Calculated properties

Within r2SCAN, Al31Si16SbTe16 (space group P2) is found to have an electronic part of the relative permittivity at the r²SCAN level of 10.47.
Within r2SCAN, Cd4Mg11SnTe16 (space group I-42m) is found to have an electronic part of the relative permittivity at the r²SCAN level of 5.86.
Ag2CdSnTe4 (space group I-4) was studied in r2SCAN, where its electronic part of the relative permittivity at the r²SCAN level equals 11.26.
Within r2SCAN, AgAlNa2P2 (space group Ibam) is found to have an electronic part of the relative permittivity at the r²SCAN level of 7.56.
wurtz-stannite Ag2CdS4Si was studied in r2SCAN, where its electronic part of the relative permittivity at the r²SCAN level equals 5.77.
Within r2SCAN, CuIn3P2Te2 (space group P-4m2) is found to have an electronic part of the relative permittivity at the r²SCAN level of 11.34.
Cd4TeSe2S (space group I-42m) was studied in r2SCAN, where its electronic part of the relative permittivity at the r²SCAN level equals 6.57.
SrBi4O8 (space group P-1) was studied in r2SCAN, where its electronic part of the relative permittivity at the r²SCAN level equals 4.64.
alpha-germanium monosulfide was studied in r2SCAN, where its electronic part of the relative permittivity at the r²SCAN level equals 10.31. In the lab, it shows an electronic permittivity of 14.8 (along c).
Al6MgO10 (space group Cm) was studied in r2SCAN, where its electronic part of the relative permittivity at the r²SCAN level equals 2.95.
Within r2SCAN, monoclinic rubidium tantalate is found to have an electronic part of the relative permittivity at the r²SCAN level of 3.47.
natisite-type lithium titanium silicate was studied in r2SCAN, where its electronic part of the relative permittivity at the r²SCAN level equals 3.34.